DFT results

hexagonal Ti2CSi (P63/mmc); SCAN (remark: doubtful); density of states within about 0.2 eV of the Fermi energy 0.374 states/eV per atom
rhombohedral K2CdSnBr6 (R3); DFT-PBEsol; static relative permittivity 15.4
tetragonal BaPbO3 (I4/mcm); DFT-r2SCAN; atomic volume 15.8 Å³/atom [experiment: BaPbO3 (C2/m): volume 15.47 Å³/atom (diffraction)]
trigonal Cs3BrI2 (P-3m1); DFT-PBEsol (remark: without LO-TO splitting); top zone-centre optical mode 84 cm^-1
rhombohedral ZnAl2S4 (R-3m); r²SCAN+rVV10 (remark: doubtful: it includes the strain energy of another functional's geometry); formation energy per atom -1.16 eV per atom
rhombohedral Lu2BiSbO6 (R3), biaxial ε_∥ = +0.5%, (0001) plane; DFT-PBEsol (remark: without LO-TO splitting); top zone-centre optical mode 642 cm^-1
monoclinic CsRbYInO4 (P2/m); DFT-r2SCAN; m_h* (harmonic average over directions) 1.200 mₑ
ZnIn2SiP4 (I-42m); B3LYP+SOC; atomic volume 23.1 Å³/atom
rhombohedral TiSn3S5Se3 (R3m), with the lattice vectors of ZrSn3S5Se3; HSE12s; calculated minimum direct band gap 0.952 eV
tetragonal Ag4O3 (I41/amd); r²SCAN+D3(BJ)-ATM; density of states within about 0.4 eV of the Fermi energy 0.417 states/eV per atom
Li2Ag2SeTe (P-6m2); DFT-PBEsol; lowest ω_opt(Γ) (< 0 if imaginary) -80.34 cm^-1
Mg5S4Te (R3m); DFT-PBEsol; B_0 51 GPa
wurtzite MgSe (P63mc), biaxial ε_∥ = +0.75%, (11-20) plane; DFT-r2SCAN (remark: without LO-TO splitting); top zone-centre optical mode 294 cm^-1
orthorhombic Al6P5As (C222), +0.8% uniaxial strain parallel to [010]; PET-MAD-S 1.6 (machine-learned potential); average lattice thermal conductivity at room temperature 50.93 W/m-K; average κ_L at room temperature (isotopically pure) 50.93 W/m-K
monoclinic Li2HfO3 (C2/m); DFT-r2SCAN; maximum zone-centre vibrational frequency of the computational cell 663.6 cm^-1
cubic PbF3 (Fm-3m); DFT-HSE06; calculated minimum direct band gap 3.838 eV
rhombohedral Cr3MoRu2 (R-3m); HSE12s; atomic volume 12.6 Å³/atom
RhAl3S6 (R-3), +1.6% uniaxial strain along [0001]; DFT (LDA); energy relative to the unstrained structure 1.309 meV per atom; uniaxial stress (tension positive) 1.580 GPa
FeN4 (P-1); vdW-DF; density of states within about 0.2 eV of the Fermi energy 0.365 states/eV per atom; largest local magnetic moment (spin contribution) 0.081 μ_B
monoclinic ordered LaTe0.25Se0.75At (Cm); rVV10; conduction-band effective mass 2.36 mₑ
MgZrGa2 (P4/mmm); SOGGA; density of states within about 0.2 eV of the Fermi energy 0.294 states/eV per atom; average electron speed at the Fermi level 7.406 10⁵ m/s; arithmetic mean of the Voigt and Reuss shear moduli 67.52 GPa; E_VRH 164.1 GPa; C11 171.8 GPa; C12 42.50 GPa
thortveitite-type Lu2Si2O7; DFT-r2SCAN; maximum zone-centre vibrational frequency of the computational cell 1107 cm^-1
rhombohedral LuZrPSe (R3m), with the lattice vectors of ScZrPSe; SCAN+rVV10; density of states within about 0.2 eV of the Fermi energy 0.264 states/eV per atom; average electron speed at the Fermi level 3.632 10⁵ m/s
tetragonal BeSnSb2 (I-42d); vdW-DF3-opt1; formation energy per atom 0.01 eV per atom
monoclinic Lu10PN (P2/m); DFT-HSE06; atomic volume 26.8 Å³/atom
orthorhombic CsMgZn3Bi3 (Pmm2); DFT (LDA); calculated energy band gap 0.00 eV
monoclinic In4BAs2PSb2 (Cm), biaxial ε_∥ = -2.4%, (001) plane; MACE-MPA-0 (machine-learned potential); lowest ω_opt(Γ) (< 0 if imaginary) 44.11 cm^-1
GaNbO4 (I-4), +1% uniaxial strain along [110]; DFT-PBEsol; lowest ω_opt(Γ) (< 0 if imaginary) 28.44 cm^-1; mean electronic dielectric constant ε_∞ 2.461; direction-averaged n(0) 1.569
tetragonal YHfSb (I4/mmm); GAM; atomic volume 25.0 Å³/atom
monoclinic KAgCdS2 (P2/c); SevenNet-l3i5 (machine-learned potential); formation energy per atom -0.68 eV per atom
hexagonal AlNiP (P63/mmc), with the lattice vectors of MgNiP; PBEsol+DMFT; calculated energy band gap 0.00 eV
tetragonal Hf3Te2 (I4/mmm), +3% uniaxial strain parallel to [100]; DFT-PBEsol; density of states within about 0.2 eV of the Fermi energy 0.495 states/eV per atom